First-principles data

Compound  Space group  System  Theory  Remark  Result  observed
Sb2Se2Te  R3m  nanosheet, layer count 3  HSE06@PBE  doubtful  CBM depth below vacuum 4.10 eV  -
dicobalt boride (Co2B)  I4/mcm  -  LDA  -  total magnetic moment per atom 0.52 μB per atom  saturation moment per atom = 0.5222 μB (single crystal, easy-axis spontaneous magnetization from Arrott-Belov plots)